First-principles data

crystal	symmetry	system	measured	theory	volume [A^3/atom]
monoclinic InPS2Se2	C2, monoclinic	-	-	PBEsol	25.6
orthorhombic MgZn2S3	Immm, orthorhombic	-	-	PBEsol	16.4
Zr7Mo	P4/mmm	-	-	r2SCAN	21.8
kesterite-type CZTS	-	under uniaxial strain of -3% in the [001] direction	unstrained Cu2ZnSnS4 (I-4): volume 20.02 Å³/atom (293 K, diffraction)	r2SCAN	19.7
ZrPbO4	I41md	-	-	MS1	13.7
orthorhombic La2In3Ge	Pmm2, orthorhombic	-	-	AM05	26.6
triclinic Si2MoWO10	P-1, triclinic	-	-	SCAN+rVV10	12.3
rock-salt tin telluride	-	under uniaxial strain of -2.25% in the [001] direction	unstrained SnTe (Fm-3m): volume 31.45 Å³/atom (diffraction)	AM05	30.5